DFT results

Ir(0001) slab (P63/mmc, No. 194), film thickness 6.6 Å by HISS → calculated bandgap energy 0.00 eV [measured: bulk Ir (Fm-3m): band gap 0 eV (a metal, no gap)]
AlInB4N2Sb4 (Cm) by DFT-r2SCAN → calculated bandgap energy 0.00 eV
Cu2ZnSiS3Se (Cm), (010) surface, 14.8 Å film by SCAN+rVV10 → calculated bandgap energy 1.68 eV
AgAsS(001) slab (Pnma, No. 62), film thickness 14.8 Å by HISS → calculated bandgap energy 0.00 eV